[HSE06+D3] C8H20AuF6N4P (C2/m, #12): calculated band-gap energy = 4.77 eV
[MVS] Sn3TeS3Se2 (P3m1, #156): calculated band-gap energy = 0.00 eV
[r²SCAN+rVV10] GaCoF6 (R-3, #148) (remark: doubtful: the run may have ended in a false, metastable or unconverged electronic or spin state): calculated band-gap energy = 0.00 eV
[HSE] Sc2C (P-3m1, #164), under biaxial strain of -0.75% in the (0001) plane: calculated band-gap energy = 0.00 eV
[optB88-vdW] ordered SrCuSn0.5Ge1.5 (Amm2, #38): calculated band-gap energy = 0.00 eV
[GGA-PBEsol] NiAs-type MgTe (P6_3/mmc, #194), uniaxial [1-100] strain of +1%: calculated band-gap energy = 0.80 eV [measured: unstrained MgTe (F-43m): band gap 3.67 eV (2 K)]
[LDA] Zr4TiZn5 (P4/mmm): calculated band-gap energy = 0.00 eV
[HSE] FeCoPt (Pnma, #62), lattice fixed to that of FeCoNi: calculated band-gap energy = 0.00 eV
[GGA-PBEsol] Ca4TaNbO9 (P3c1, #158): calculated band-gap energy = 4.06 eV
[HSE] In2Si2O7 (P2_1/c, #14), lattice fixed to that of Y2Si2O7: calculated band-gap energy = 3.92 eV
[HSE] ordered Ge0.5Sn0.5Se0.75Te0.25 (Amm2, #38): calculated band-gap energy = 0.52 eV
[BEEF-vdW] PtF4 (I4_1md, #109), uniaxial [110] strain of +0.75%: calculated band-gap energy = 1.41 eV